First-principles data

compound; space group; system; theory; remark; result; expt.
rhombohedral Li17Zr9N17; R3m; -; HSE; -; calculated band gap with SOC 1.52 eV; -
rhombohedral NaPb12WS14; R-3; -; HSE; -; calculated E_gap 0.61 eV; -
monoclinic zinc iodate; P21; -; PBE0; -; calculated E_gap 5.66 eV; optical gap 3.9 eV (at room temperature, by optical absorption)
Ag13Cu10Te3I21; Pmm2; (100) surface; r²SCAN+rVV10; -; surface energy 0.19 J/m²; -
RbY3(CN2)5; Pnna; -; r²SCAN; -; formation energy per atom -0.90 eV per atom; -
Lu2ZnSe4; P63mc; -; r²SCAN+rVV10; -; formation energy per atom -1.71 eV per atom; -
Lu5Cu4Zr10N20; C2/m; -; r²SCAN; -; "G-modulus 54 GPa; E-modulus 146 GPa"; -
trigonal SrZr2CN2(01-13) slab; P-3m1; -; r²SCAN; -; surface energy 1.28 J/m²; -
In2SeS2; R3m; Cl on S's site; derived from HSE06, and from a hydrogen-like model (on r²SCAN+rVV10's band mass), and from the study of a defect (r²SCAN+rVV10, against HSE06's band edges); -; ionized donor formation energy with the Fermi level at the conduction band minimum 0.56 eV; -
trigonal SrSc2Hf4S12; P-31m; element: S; r²SCAN+rVV10; -; S vacancy formation energy E_vac at the surface 4.44 eV; -
monoclinic GdAg14Cd6GaSn6Te14Se14; C2; -; r²SCAN+rVV10; -; volume 29.8 Å³ per atom; -
NdSI; Pca21; -; r²SCAN+rVV10; -; formation energy per atom -2.08 eV per atom; -
monoclinic niobium dioxide; P21/c; -; r²SCAN; -; formation energy per atom -2.79 eV per atom; NbO2 (α, I41/a): formation enthalpy -795.3 kJ/mol (298 K)
BaSrLaIn5As6; P3m1; -; r²SCAN+rVV10; -; formation energy per atom -0.85 eV per atom; -
tetragonal Cu4Ga3AlTe8(102) slab; P-4; -; r²SCAN+rVV10; may be polar; surface energy 0.57 J/m²; -
CaCoO2; R-3m; -; r²SCAN; -; "site magnetic moment (max.) 2.59 Bohr magnetons; net magnetization 0.00 T; energy advantage of parallel spin alignment over the best alternative arrangement -1 meV per magnetic atom"; -
tetragonal MgFePd2(112) slab; I4/mmm; slab: large; r²SCAN; -; "C adsorption energy (r2SCAN) 2.99 eV; O adsorption energy (r2SCAN) -0.62 eV; r2SCAN adsorption energy of C relative to that of O 3.61 eV"; -
triclinic Y2HfO5; P-1; -; r²SCAN; -; "ε_∞ 4.02; wavenumber of the lowest optical phonon at the Γ point 68 cm-1; max. Gamma-point phonon frequency (incl. LO/TO splitting) 727 cm-1"; -
tetragonal ZnBeS2; P41212; -; r²SCAN; -; "crystallographic density D_x 3.27 g/cc; energy relative to the most stable decomposition products 68 meV/atom; E_coh 3.83 eV per atom"; -
LiBC; P-6m2; -; r²SCAN+rVV10; -; formation energy per atom -0.43 eV per atom; -
orthorhombic Ti2CuAuSi2(110) slab; Immm; -; r²SCAN; -; surface energy 1.50 J/m²; -
monoclinic Cu8Ge3; C2/m; -; r²SCAN; -; "G-modulus 40 GPa; E-modulus 109 GPa"; -
orthorhombic NiPd5(010) slab; Cmmm; -; r²SCAN; -; surface energy 1.67 J/m²; -
cubic Cs2TlAgCl6; -; neutral missing Cl atom, Cl-rich; r²SCAN+rVV10; -; ΔE_f 1.71 eV; -
trigonal Hg2Zr8N7; P-3m1; -; r²SCAN; -; formation energy per atom -1.63 eV per atom; -
MgAl2As2Te; Cmc21; carriers: holes; HSE06 with spin-orbit coupling where it matters, averaged at 300 K, over all directions; -; HSE06 mean hole effective mass m_h* 0.58 m0; -
cubic Na3SrNb4O12; Im-3; -; r²SCAN; -; formation energy per atom -2.86 eV per atom; -
monoclinic Cu16Cd8GeSi8Te7S24(11-2) slab; Cm; -; r²SCAN; -; surface energy 0.46 J/m²; -
monoclinic Zn4Be12PoSe15; Cm; -; r²SCANh; -; calculated E_gap 2.80 eV; -
orthorhombic Ba3Sr9Bi4Br12(011) slab; Pmmm; -; r²SCAN; -; surface energy 0.38 J/m²; -
monoclinic Pd3AsS5; P21/c; -; r²SCAN; -; magnetic moment per atom 0.00 μ_B/atom; -
Cu3PSe3S; Cm; -; HSEsol; -; magnetic moment per atom 0.00 μ_B/atom; -